Simulation summary

r²SCAN predicts that BaWS4 (P21/c) has a bulk modulus K of 21 GPa.
HSE06 gives rhombohedral Ti3Mg11O14 (R3) a theoretical band gap Eg of 1.96 eV.
r2SCAN+rVV10 predicts that orthorhombic In2SrSe4 (Pnma) has a bulk modulus K of 62 GPa.
an optimally tuned hybrid with spin-orbit coupling gives ScSbO4 (Pnc2) a theoretical band gap Eg of 5.11 eV.
r²SCAN predicts that BaHf3N4 (R-3m) has a ΔEf of -1.69 eV/atom.
HSE06+D3 predicts that Pb2UO5 (C2/c) has a theoretical minimum vertical gap between the valence and conduction bands of 3.22 eV, a theoretical fundamental gap including spin–orbit effects of 2.92 eV, a crystal density of 9.46 g cm⁻³ and a decomposition energy (negative if stable) of 16 meV per atom.
r²SCAN predicts that hexagonal Al3CoSc2 (P6_3/mmc) has a largest atomic magnetic moment of 0.61 μB, a magnetic polarization J of 0.03 T and an abs(P(EF)) of 7 %.
BEEF-vdW, on RPBE's structures gives the (0001) surface of Sc5Hf2Cd2B12 (P-3m1) (slab: large) a ΔE_ads of O* (DFT, BEEF-vdW) of 0.91 eV.
r²SCAN gives monoclinic Al2MoTiSi2 (C2) a mean atomic volume of 14.6 Å³/atom.
r²SCAN gives MnN (P4) a mean atomic volume of 9.3 Å³/atom.
r²SCAN gives CuTi3N2 (P63/mmc) a mean atomic volume of 11.4 Å³/atom.
DD-r2SCANH with spin-orbit coupling predicts that tetragonal Al2InNaSe4 (I422) has an Eg^dir − Eg (DD-r2SCANH) of 0.00 eV.
r²SCAN predicts that trigonal HfIn2Y6N9(11-22) surface (P-31m) has a specific surface energy of 1.12 J m-2.
r2SCAN+rVV10 gives Cs2NaGdH4F2 (Imm2) a ΔEf of -1.45 eV/atom.
r²SCAN gives orthorhombic Ni3Th4Ge(001) surface (Pmm2) a specific surface energy of 0.95 J m-2.
r²SCAN gives RbBaHf6N9 (C2) a theoretical band gap Eg of 1.86 eV.
r²SCAN gives monoclinic PtK3O4 (P2/c) a largest atomic magnetic moment of 0.31 μB, a magnetic polarization J of 0.00 T and an energy by which FM order is favored over the best competing order of -7.9 meV per magnetic atom.
r²SCAN gives RbUN2F (P4/mmm) a theoretical minimum vertical gap between the valence and conduction bands of 0.40 eV.
HSE06 predicts that monoclinic Be2ZnMgTe4 (P2/m) has a p-type Fermi surface complexity factor calculated with the HSE06 hybrid functional of 0.9, a smallest eigenvalue of the HSE06 hole effective mass tensor of 0.46 m₀, a largest principal hole effective mass (HSE06) of 1.08 m₀, a min[E_VB1(k) − E_VB2(k)] for the top two valence bands near the VBM (HSE06) of 0.08 eV, an assured Nv*K* for holes (HSE06) of 0.9 and an assured valence-band density of states effective mass at the HSE06 level of 0.58 m₀.
r2SCAN+U gives LiFePO4 (Pnma) a bulk modulus K of 100 GPa. In experiments on it, the bulk modulus is 106 GPa (olivine, powder, equation of state).
HSE06 gives trigonal Ga13Sb12Se13 (P3) a theoretical minimum vertical gap between the valence and conduction bands of 1.07 eV and a theoretical fundamental gap including spin–orbit effects of 0.76 eV.
HSE06 gives pyrochlore Mn2Y2O7 a theoretical band gap Eg of 2.78 eV.
r2SCAN+rVV10 gives rhombohedral Ga2Cu2Ca5As4S2 (R-3m) a net spin moment of 0.00 μB per atom.
r²SCAN gives brownmillerite In2Sr2O5(010) surface (Ima2) a specific surface energy of 1.13 J m-2.
r²SCAN predicts that orthorhombic Zn5Ba4As4O3 (Pmna) has a mean atomic volume of 21.4 Å³/atom.
r²SCAN gives rhombohedral Ni7Sc3B2(10-11) surface (R-3m) (spin-unpolarized) a specific surface energy of 2.23 J m-2.
r2SCAN+rVV10 gives Mg2Tc(BF4)6 (R-3) a crystal density of 2.89 g cm⁻³, a decomposition energy (negative if stable) of 32 meV per atom and an E_coh of 5.19 eV/atom.
r²SCAN gives AgAu2Al6 (P-3m1) a crystal density of 6.73 g cm⁻³, a decomposition energy (negative if stable) of 10 meV per atom, an E_coh of 3.80 eV/atom and a total density of states (TDOS) at EF of 0.28 per eV per atom.
RPBE gives orthorhombic AlAuPd6(010) surface (Cmcm) an Ead of H using RPBE of -0.17 eV, an OH adsorption energy (RPBE) of 0.68 eV and a RPBE-calculated ΔE_ads(H) − ΔE_ads(OH) of -0.85 eV.
r²SCAN predicts that rhombohedral Sn2Cu2Co3Hf3Sc2Sb3 (R3m) has a net spin moment of 0.00 μB per atom.
r²SCAN predicts that orthorhombic Au4BaRb2 (Immm) has a net spin moment of 0.00 μB per atom.
r2SCAN+U+rVV10 gives Cu2O3 (Fdd2) a mean atomic volume of 9.7 Å³/atom.